BCT-zinc(II) oxide
functional: GW (G0W0@PBE)
calculated band gap: 1.75 eV
expt.: ZnO (phase not stated): band gap 3.2 eV (near room temperature)

periclase (magnesia)
functional: PBE+SOC
calculated band gap: 4.85 eV
expt.: band gap 8.0 eV (NaCl type)

niobium phosphide in I4_1md
functional: HSEsol
remark: doubtful: the step to a band edge, which was taken from another method's bands, may not hold here
calculated band gap: 0.00 eV
expt.: band gap 0 eV (a metal, no gap)

ordered Ba0.5Sr0.5TiO3 in Fm-3m
functional: HSEsol
calculated band gap: 3.03 eV
expt.: Ba0.5Sr0.5TiO3 (alloy, Pm-3m): optical gap 3.05 eV (film, spin-coated at 5500 rpm on Si(100), annealed 850 C, reflectance Tauc plot)

ullmannite nickel antimony sulfide, under biaxial strain of +2.4% in the (001) plane
functional: r2SCAN
calculated band gap: 0.00 eV
expt.: unstrained NiSbS (P213): band gap 0 eV (metallic, no gap)

zinc indium selenide in Ama2
functional: HSE06@PBE
calculated band gap: 1.63 eV
expt.: ZnIn2Se4 (thiogallate, I-4): band gap 1.74 eV (300 K, indirect, optical)

CrPTe4, isolated sheet
functional: LDA
calculated band gap: 0.00 eV

Al2LaO12Y5 in Cm
functional: HSE06@PBE
calculated band gap: 6.09 eV

GaSbTi6 in P-6m2, under 10 GPa pressure
functional: PBE
calculated band gap: 0.00 eV

O6Pb2SnTi in I4mm, under biaxial strain of +1% in the (001) plane
functional: PBE
calculated band gap: 2.16 eV

aluminium oxide in R3m, (0001) biaxial strain, ε_∥ = +1.5%, ε_⊥ = 0
functional: GW (G0W0@PBE)
calculated band gap: 6.30 eV
expt.: unstrained Al2O3 (sapphire, R-3c): band gap 9.0 eV (300 K)

BaO6SnZr2 in I-42m
functional: HSE06@PBE
calculated band gap: 3.92 eV

W3MoTe8 in Pmm2
functional: HSE06
calculated band gap: 1.09 eV

Cu7GeSi in P3m1, with the lattice vectors of Co7GeSi
functional: r²SCAN+rVV10
calculated band gap: 0.00 eV

AgBr4Sb, isolated sheet
functional: HSE06
calculated band gap: 2.42 eV

InN5Sc3Y in R3m
functional: r2SCAN
calculated band gap: 0.88 eV

HgPt3 in Pm-3m, under biaxial strain of +0.8% in the (111) plane
functional: WC
calculated band gap: 0.00 eV

ordered Cd0.5Zn0.5Cl2, isolated sheet, under an in-plane biaxial strain of +2%
functional: PBE
calculated band gap: 3.91 eV

L21 AlFe2V, under biaxial strain of -2% in the (110) plane
functional: PBE
calculated band gap: 0.00 eV

scheelite-type zirconium germanate, +0.75% [001] uniaxial strain
functional: PBEsol
calculated band gap: 3.90 eV

In2GaAlS6 in Cm
functional: HSE06@PBE
calculated band gap: 1.97 eV

MnAu2Al in Fm-3m
functional: LDA
calculated band gap: 0.00 eV

CdSe3Zn2 in P3m1, +1% [11-20] uniaxial strain
functional: GLLB-SC
calculated band gap: 1.62 eV

ordered Sn0.25Si0.75C in Cm
functional: r2SCAN
calculated band gap: 0.00 eV

C3Mo2Nb3Ti in P3m1
functional: PBE
calculated band gap: 0.00 eV

GaB3P4 in P-43m
functional: PBE+D3(BJ)
calculated band gap: 0.27 eV

sodium plumbite in P2_12_12_1
functional: HSE06@PBE
calculated band gap: 3.21 eV

ordered PtTe0.5Se1.5 in P2/m, under biaxial strain of +1% in the (001) plane
functional: PBE+D3(BJ)
calculated band gap: 0.00 eV

ordered Sc0.75In0.25N in Pm-3m
functional: HSE06
calculated band gap: 1.33 eV

FeNNi in P4/mmm, under biaxial strain of +1.5% in the (001) plane
functional: PBE
calculated band gap: 0.00 eV

lanthanum yttrium oxide in P3m1
functional: WC
calculated band gap: 3.99 eV

1T-HfSe2 in P-3m1, +1.5% shear strain between [11-20] and [0001]
functional: HSE06
remark: doubtful: the step to a band edge, which was taken from another method's bands, may not hold here
calculated band gap: 1.00 eV
expt.: unstrained HfSe2 (P-3m1): band gap 1.1 eV